Computed values

Task: estimate the optB88-vdW result for MgCuAl [Imma].
Answer: volume 15.8 Å³ per atom

Task: estimate the vdW-DF3-opt2 result for BCl3 [P6_3/m] (pressure: 2 GPa).
Answer: volume 21.1 Å³ per atom
When BCl3 (P63/m) at ambient pressure is measured, the volume is 26.21 Å³/atom (diffraction).